Simulation summary

## perovskite BiInO3 [Pna2_1]
r2SCANh results
cell volume per atom: 14.1 Å3/atom
lab value: volume = 13.99 Å³/atom (diffraction)